Calculated properties

When orthorhombic Y2IrSi in Amm2, no. 38 is calculated with DFT-HSE06, the calculated band gap is 0.00 eV.
When orthorhombic La5FeAg2 (010) in Pbam, no. 55 (12.2-Å-thick slab) is calculated with HISS, the calculated band gap is 0.00 eV.
When monoclinic CsRb3Li2Sb2 in Pm, no. 6 is calculated with DFT-HSE06, the calculated band gap is 1.35 eV.
When Ba3SrSeTe3 in Amm2 is calculated with HSEsol, the calculated band gap is 2.29 eV.
We ran HSE06+D3(BJ) on an ultrathin sheet of monoclinic HfVSnS6 in Cm, no. 8 (2-layer slab) and found that its calculated band gap is 1.02 eV.
We ran DFT-r2SCAN on orthorhombic MnNi5 (100) in Cmmm, no. 65 (5.2-Å-thick slab) and found that its calculated band gap is 0.00 eV.
When tetragonal TiVN (100) in P4/nmm, no. 129 (4.5-Å-thick slab) is calculated with DFT-r2SCAN, the calculated band gap is 0.00 eV.
We ran SG4 on rhombohedral AgCu8 (10-11) in R-3, no. 148 (15.1-Å-thick slab) and found that its calculated band gap is 0.00 eV.
When tetragonal rubidium (001) in I4/mmm, no. 139 (16.0-Å-thick slab) is calculated with HISS, the calculated band gap is 0.00 eV. Measurements on bulk Rb (Im-3m) find a band gap of 0 eV (a metal, no gap).
When an ultrathin sheet of orthorhombic ScInTe3 in Cmc2_1, no. 36 (2-layer slab) is calculated with DFT-HSE06, the calculated band gap is 1.24 eV.
When a (0001)-oriented slab of BaPb3 (≈14 Å thick, Pb → Sn substitution at the outermost Pb sites) is calculated with HISS, the calculated band gap is 0.00 eV.
We ran HISS on the (100) surface of MgLaRhSi2 in I-4m2 (8.2 Å film) and found that its calculated band gap is 0.00 eV.
We ran DFT-PBEsol on monoclinic CaGa4 (010) in C2/m, no. 12 (6.1-Å-thick slab) and found that its calculated band gap is 0.00 eV.
We ran evGW0@r²SCAN on Al2SnI2Br4 in P1 (remark: doubtful: the step to a band edge, which was taken from another method's bands, may not hold here) and found that its calculated band gap is 4.10 eV.
When the (100) surface of TaNb6Mo2 in C2/m (4.9 Å film) is calculated with r²SCAN+SOC, the calculated band gap is 0.00 eV.
We ran DFT-r2SCAN on cubic CuSnSb (110) in F-43m, no. 216 (4.6-Å-thick slab) and found that its calculated band gap is 0.00 eV.
We ran DFT-HSE06 on monoclinic BaCuBSe3 in C2/m, no. 12 and found that its calculated band gap is 1.48 eV.
We ran DFT-PBEsol on LaPbO2Cl in P21/m and found that its calculated band gap is 3.14 eV.
We ran vdW-DF-cx on tetragonal Y5Bi4Se (100) in I4/m, no. 87 (19.4-Å-thick slab) and found that its calculated band gap is 0.00 eV.
We ran HSEsol on Ni6Mn5Fe in C2/m and found that its calculated band gap is 0.00 eV.
We ran DFT-HSE06 on cubic LaCrF6 (001) in Fm-3m, no. 225 (4.2-Å-thick slab) and found that its calculated band gap is 4.33 eV.
We ran DFT-HSE06 on tetragonal Nb6MoRu in I4/mmm, no. 139 and found that its calculated band gap is 0.00 eV.
We ran DFT-PBEsol on hexagonal Ru3Ni (11-20) in P-6m2, no. 187 (6.7-Å-thick slab) and found that its calculated band gap is 0.00 eV.
When the (110) surface of Ag4Cu in P4/nmm (8.1 Å film) is calculated with DFT-PBEsol, the calculated band gap is 0.00 eV.
When a (10-10)-oriented slab of MgSc2SnO6 (approximately 9 Å thick, indexed in the ordered unit cell, with Al on the outermost Sc sites) is calculated with HISS, the calculated band gap is 2.66 eV.
When trigonal Pd2CuIn (11-20) in P3m1, no. 156 (8.7-Å-thick slab) is calculated with SCAN+rVV10, the calculated band gap is 0.00 eV.
We ran MS-PBEl on orthorhombic Ba3Sr2Pd in Immm, no. 71 and found that its calculated band gap is 0.00 eV.
When the (100) surface of La3GeS2 in Immm (8.5 Å film) is calculated with DFT-r2SCAN, the calculated band gap is 0.00 eV.
We ran MVS on tetragonal MgSc2Pd3 in P4/mmm, no. 123 and found that its calculated band gap is 0.00 eV.
We ran DFT-HSE06 on a (001)-oriented slab of iron(II) fluoride (thickness: approx. 10 Å) (remark: not the ground state) and found that its calculated band gap is 3.28 eV.
When orthorhombic TaWAl6 in Cmmm, no. 65 is calculated with DFT-HSE06, the calculated band gap is 0.00 eV.
When monoclinic HfPt4S2Se8 in Cm, no. 8 is calculated with HSEsol, the calculated band gap is 0.46 eV.